DFT results

Formula	Space group	Case	Functional	Remark	Result	experimental value
ZrSiC2	P3m1	-	GGA-PBE	-	hole mass (harmonic mean over directions) 1.126 m_e	-
Pb₂TiTaO₆	#123	uniaxially strained by +1.6% along [110], zero transverse strain	GGA-PBE	doubtful	largest spin moment on one atom 0.364 μB	-
Cs₂RbInF₆	#225	-	GGA-PBE	-	volume 22.3 Å³ per atom	-
Ir₃Co₇	#156	10 GPa	r²SCAN	-	volume 11.7 Å³ per atom	-
Li₆PBi	#187	+1.5% biaxial (0001) strain at constant perpendicular cell length	PBE0	-	theoretical smallest direct gap 2.245 eV	-
LaScAl₂O₆	#121	-	PBEsol0	-	theoretical band gap 5.41 eV	-
MnCoPdNi	#25	-	GGA-PBE	-	density of states within about 0.2 eV of the Fermi level 0.741 states/eV per atom; mean Fermi velocity 3.014 10⁵ m/s; spin polarisation near the Fermi level -55.75 %; largest spin moment on one atom 3.382 μB	-
Sn5CdO6	Pmm2	+1% biaxial strain in the (001) plane	r2SCAN+D3(BJ)	-	theoretical band gap 0.00 eV	-
Y₂O₃ (yttrium(III) oxide)	#132	-	SevenNet-l3i5 (machine-learned potential)	-	volume 16.4 Å³ per atom	Y2O3 (Ia-3): volume = 15.07 Å³/atom (298 K, diffraction)
rock salt niobium(III) nitride	-	-	revPBE	doubtful	density of states within about 0.2 eV of the Fermi level 0.459 states/eV per atom	-
Cd₂Zn₃SeTe₄	#160	1.5 GPa	r²SCAN	-	theoretical smallest direct gap 1.074 eV	-
Cu2ZnSnS4	I-4	-1% uniaxial strain along [001]	GGA-PBEsol	-	mean transverse strain 0.396 %	-
HfSnO4	Cmmm	-	PET-OMat-S (machine-learned potential)	-	lowest optical phonon at the zone centre (negative if imaginary) 66.17 cm⁻¹	-
ScGe2SbTe5	P3m1	-0.75% biaxial strain in the (0001) plane	GGA-PBE	-	theoretical smallest direct gap 0.434 eV	-
NbSe₂ (niobium(IV) selenide)	-	sheet	GGA-PBE	-	work function 5.54 eV	-
Li₂MgHg	#225	-	GGA-PBE	-	energy of formation -0.27 eV per atom	-
Ni₃B (trinickel boride)	#62	[010] axis strained uniaxially by +2.4%	DFT-LDA	-	density of states within about 0.4 eV of the Fermi level 0.872 states/eV per atom	-
SrGeO2	-	sheet	WC	-	hole mass (harmonic mean over directions) 1.583 m_e	-
HfTa₃C₄	#12	-	r²SCAN	-	density of states within about 0.2 eV of the Fermi level 0.274 states/eV per atom	-
RePd₉	#187	-	GGA-PBEsol	-	density of states within about 0.2 eV of the Fermi level 1.751 states/eV per atom	-
BaScBO₃F₂	#190	-	GGA-PBEsol	-	lowest optical phonon at the zone centre (negative if imaginary) 73.80 cm⁻¹	-
rock-salt AgCl	Fm-3m	started as P21/m	GGA-PBE	-	theoretical band gap 0.92 eV	band gap = 3.0 eV
Bi₂In₂As₃Br₃	-	sheet	DFT-LDA	doubtful	electron affinity 5.18 eV	-
Ga₂AlP₃	#156	-	GGA-PBE	-	theoretical band gap 1.58 eV	-